Experiment gives C (graphene, P63/mmc) a work function of 4.5 eV (monolayer, UPS).
Q: What does hybrid DFT (HSE06) give for a sheet of rhombohedral graphite (C) (space group R-3m) (3 layers) (remark: doubtful: the step to a band edge, which was taken from another method's bands, may not hold here)?
A: The electron work function is 4.4 eV.

Q: What does vdW-DF-cx give for WCrO6 (space group Imma)?
A: The volume is 14 Å3/atom.